Simulation summary

Within r2SCANh, α-MnMoO4 [C2/m] is found to have an average volume per atom of 14 Å3/atom. In the lab, MnMoO4 (C2/m) shows a volume of 14.23 Å³/atom (diffraction). Within HSE, Zn2GeS4 [I-4] is found to have an average volume per atom of 21 Å3/atom. Within r²SCAN, iron mononitride [F-43m] is found to have an average volume per atom of 11 Å3/atom. In the lab, it shows a volume of 9.99 Å³/atom (diffraction). Within GGA-PBEsol, CaLa2C [P-3m1] is found to have an average volume per atom of 30 Å3/atom. Within r²SCAN, Y5S4Br [I4/m] is found to have an average volume per atom of 22 Å3/atom. Within r²SCAN, NiAsS [P213] is found to have an average volume per atom of 15 Å3/atom. Experiment gives NiAsS (P213) a volume of 15.34 Å³/atom (diffraction). Within r²SCAN, ScFeGe [P-62m] is found to have an average volume per atom of 16 Å3/atom. Within r²SCAN, CuCd2GaSe4 [I-42m] is found to have an average volume per atom of 25 Å3/atom. Na6WN4 [P42/nmc] was studied in HSE06+D3, where its average volume per atom equals 14 Å3/atom. Within r²SCAN, ScInF6 [R-3] is found to have an average volume per atom of 15 Å3/atom. Within r²SCAN, γ-yttrium pyrosilicate is found to have an average volume per atom of 13 Å3/atom. In the lab, Y2Si2O7 (C2/m) shows a volume of 12.91 Å³/atom (100 K, diffraction). Within r²SCAN, Zr6ZnO [P-1] is found to have an average volume per atom of 20 Å3/atom. Within r²SCAN, TlCuHfS3 [Cmcm] is found to have an average volume per atom of 21 Å3/atom. CdS2O3·2H2O [P21/c] was studied in r2SCAN+D4, where its average volume per atom equals 11 Å3/atom. In experiments on it, the volume is 11.69 Å³/atom (293 K, diffraction). Na2Sn3O7 [Pnma] was studied in r²SCAN, where its average volume per atom equals 13 Å3/atom. Within r²SCAN, hexagonal zinc selenide is found to have an average volume per atom of 23 Å3/atom. In the lab, it shows a volume of 22.39 Å³/atom (diffraction). Within r²SCAN, AgHg12 [Im-3] is found to have an average volume per atom of 25 Å3/atom. Within r²SCAN, Hg3CdTe4 [P-43m] is found to have an average volume per atom of 35 Å3/atom. orthorhombic Sr2ScGaO5 was studied in HSE, where its average volume per atom equals 14 Å3/atom. Ba7TiN6 [Pbcn] was studied in r²SCAN, where its average volume per atom equals 22 Å3/atom. Within r²SCAN, SrRh4Si3 [P4/mmm] is found to have an average volume per atom of 17 Å3/atom. Pr2Rh2Cu [Cmce] was studied in GGA-PBEsol, where its average volume per atom equals 20 Å3/atom. Al(SO4)F [P-1] was studied in r2SCAN+rVV10, where its average volume per atom equals 11 Å3/atom. Sr3Ge6O9N4 [P3] was studied in r²SCAN, where its average volume per atom equals 15 Å3/atom. Within r2SCAN+U, Li4V7O12 [P21] is found to have an average volume per atom of 9 Å3/atom. Within r2SCAN+rVV10, Ba4SI3 [R-3m] is found to have an average volume per atom of 39 Å3/atom. Within r²SCAN, palladium disulfide [C2/c] is found to have an average volume per atom of 18 Å3/atom. When PdS2 (Pbca) is measured, the volume is 18.99 Å³/atom (diffraction). Within r²SCAN, Y3In2Ga3O12 garnet is found to have an average volume per atom of 12 Å3/atom. Within r²SCAN, cubic perovskite SrNbO3 [Pm-3m] is found to have an average volume per atom of 13 Å3/atom. Experimentally, SrNbO3 (Pnma) has a volume of 13.07 Å³/atom (diffraction). Within r²SCAN, BaAg4Al6 [P-6m2] is found to have an average volume per atom of 19 Å3/atom. osmium tetraphosphide [P21/c] was studied in r²SCAN, where its average volume per atom equals 16 Å3/atom. Y2Pd3Sn5 [Cmc21] was studied in r²SCAN, where its average volume per atom equals 22 Å3/atom.